r²SCAN gives ordered AgInS<sub>0.5</sub>Te<sub>0.5</sub>Se [C2] a V/N of 29 Å³ per atom.
EAM (force field) gives Fe2PtPdNi2 [P4/mmm] (remark: doubtful: it relaxed to a cell whose proportions differ from the given one's by over 8%) a V/N of 12 Å³ per atom.
GGA-PBEsol predicts that V<sub>5</sub>MnRu<sub>4</sub> [P4/mmm] has a V/N of 13 Å³ per atom.
PET-OMat-S (machine-learned potential) predicts that KHfTe<sub>2</sub> [R3m] has a V/N of 32 Å³ per atom.
GGA-PBEsol gives Sc<sub>3</sub>P<sub>2</sub> [Pnma] a V/N of 18 Å³ per atom.
Stillinger-Weber (force field) predicts that Hg<sub>6</sub>ZnCd<sub>5</sub>Se<sub>4</sub>Te<sub>8</sub> [Fmm2] has a V/N of 31 Å³ per atom.
r²SCAN gives ZrAg<sub>5</sub> [P4/mmm] a V/N of 18 Å³ per atom.
r²SCAN predicts that ordered Mg<sub>0.25</sub>Zn<sub>0.75</sub>Se<sub>0.125</sub>S<sub>0.125</sub>Te<sub>0.75</sub> [Cm] has a V/N of 28 Å³ per atom.
r²SCAN predicts that CsRbAu2S4 [P4/m] has a V/N of 28 Å³ per atom.
GGA-PBEsol gives Nb<sub>3</sub>In [P4/mmm] a V/N of 18 Å³ per atom. In experiments on Nb3In (Pm-3n), the volume is 18.64 Å³/atom (diffraction).
r²SCAN predicts that ordered Zn<sub>0.5</sub>Cd<sub>0.5</sub>S<sub>0.25</sub>Se<sub>0.25</sub>Te<sub>0.5</sub> [P-4] has a V/N of 28 Å³ per atom.
HSE predicts that In2GaSb3 [C2/m] has a V/N of 27 Å³ per atom.